Computed values

Crystal & Symmetry & System & Method & Electron affinity [eV] & lab value \\
\hline
brucite MgH2O2 & P-3m1 & sheet, 3 layers & PBE+rVV10L & 1.13 & - \\
Mg$_5$ZnO$_6$ (magnesium zinc oxide) & Cmmm & (010) surface plane, 12.7 Å slab & HSE & 1.58 & - \\
Li$_2$NbBiO$_6$ (lithium niobium bismuth oxide) & R$\bar{3}$ & (11$\bar{2}$0) surface plane, 5.2 Å slab & r²SCAN & 5.35 & - \\
SnO$_2$ (tin oxide) & P3$_2$21 & (0001) surface plane, 10.4 Å slab & r²SCAN & 5.37 & SnO2 (P42/mnm): electron affinity 4.8 eV \\
monoclinic ZrO$_2$(001) slab & - & 7.8 Å slab & LDA & 3.80 & ZrO2 (phase not stated): electron affinity 2.4 eV \\
Na$_3$Ag$_2$Cl$_5$ (sodium silver chloride) & Immm & (010) surface plane, 5.5 Å slab & GGA-PBE & 2.98 & - \\
α-SnSe & Pnma & two-dimensional structure, 1-layer slab & HSEsol & 3.34 & SnSe (orthorhombic (GeS-type, Pnma)): electron affinity 4.03 eV ((100) face, photoemission plus optical absorption) \\
GaAl$_2$P$_3$ (gallium aluminum phosphide) & P3m1 & (11$\bar{2}$0) surface plane, 3.9 Å slab & GGA-PBEsol & 3.86 & - \\